[PBEsol] CaBe2N2 (No. 164): low-frequency dielectric constant = 14.5
[LDA] ordered Hg0.5Zn0.5S (No. 186): C33 = 133.8 GPa, C44 = 21.91 GPa, Poisson's ratio νH in the Hill approximation = 0.353, polycrystalline longitudinal sound velocity = 4.051 km/s, aggregate shear-wave velocity VS = 1.929 km/s, Debye temperature from elastic constants = 232.2 K
[SevenNet-l3i5 (machine-learned potential)] GeZnO2 (P3m1) (remark: doubtful: it relaxed to a cell whose proportions differ from the given one's by over 8%; without LO-TO splitting): highest phonon wavenumber at q = 0 (without LO–TO splitting) = 495 cm⁻¹
[PBEsol] VRuO4 (No. 65), +1% isotropic strain within the (001) plane: V/N = 10.0 Å³/atom
[SevenNet-l3i5 (machine-learned potential)] Hf7NbN8 (No. 12): bulk modulus B0 = 272 GPa
[LDA] Cu2Mn2AsSb (P4mm), +2.4% uniaxial strain along [001] (remark: not the ground state): density of electronic states g(E) within roughly 0.2 eV on either side of the Fermi level = 0.562 states/eV per atom, spin polarization near EF = -33.54 %, highest spin moment of any atom = 3.886 Bohr magnetons
[PBE0] Cu2ZnSnS3Se (P1), P1 order with 42% unlike pairs: calculated bandgap energy = 1.90 eV
[optB88-vdW] PtTe (No. 166), -1.2% isotropic strain within the (10-10) plane: calculated bandgap energy = 0.00 eV [experiment: unstrained PtTe (R-3m): band gap = 0 eV (a metal, no gap)]
[SevenNet-l3i5 (machine-learned potential)] ZnSe (No. 194): V/N = 19.4 Å³/atom [experiment: ZnSe (F-43m): volume = 22.76 Å³/atom (diffraction)]
[SevenNet-l3i5 (machine-learned potential)] Cd2Mn2SeTe3 (P3m1): enthalpy of formation = -0.26 eV/atom
[r2SCAN] Mn2RhCoGe2 (No. 187): magnetic moment per atom = 1.35 μB/atom
[PBEsol] K2AuFeH6 (No. 123): enthalpy of formation = -0.13 eV/atom
[PBEsol] HfGeSiN4 (No. 8): mass density = 7.432 g/cm³, ⟨dNN⟩ = 1.871 angstrom, unit-cell edge length a = 10.34 angstrom, b-axis lattice constant = 5.949 angstrom, cell parameter along the c axis = 5.873 angstrom, β angle of the conventional unit cell = 124.0 deg
[r²SCAN+D4] BeCd4Zn3O8 (No. 6): hole effective mass (harmonic mean over directions) = 0.509 m₀
[PBE] MgSiTa2O8 (No. 3): electron effective mass = 1.67 m₀
[PET-MAD-S 1.6+D3(BJ) (machine-learned potential)] ordered Ga0.125Al0.875P (No. 160), +2% isotropic strain within the (11-20) plane: V/N = 20.8 Å³/atom
[AM05] HfSn3S7Se, ultrathin sheet: electron affinity = 5.83 eV
[PBE] ordered Al0.5Ga1.5O3 (No. 146), +1.5% isotropic strain within the (0001) plane (remark: without LO-TO splitting): highest phonon wavenumber at q = 0 (without LO–TO splitting) = 644 cm⁻¹
[PBEsol] TiP (No. 187): mass density = 4.271 g/cm³, ⟨dNN⟩ = 2.500 angstrom, unit-cell edge length a = 3.321 angstrom, cell parameter along the c axis = 3.210 angstrom, shortest distance between titanium and a neighbouring atom = 2.500 angstrom [experiment: TiP (P63/mmc): density = 4.269 g/cm³ (X-ray)]
[GLLB-SC] HfO2 (Pnma), on the lattice of TiO2: electron effective mass = 0.58 m₀
[PET-OMat-S (machine-learned potential)] ZrNiGeSi (No. 31): enthalpy of formation = -0.50 eV/atom
[PBE] ordered Ge0.75Si0.25O2 (No. 12): enthalpy of formation = -1.85 eV/atom
[PBE+D3(BJ)] ordered AuBr0.5I0.5 (No. 38): lowest optical phonon frequency at Γ (imaginary shown as negative) = 45.44 cm⁻¹
[LDA] Cd2ZnCl6, ultrathin sheet, +1.2% equibiaxial in-plane strain: ΔE vs. the undeformed cell = 1.055 meV atom⁻¹, mean in-plane stress (σxx + σyy)/2 (negative in compression) = 0.614 N/m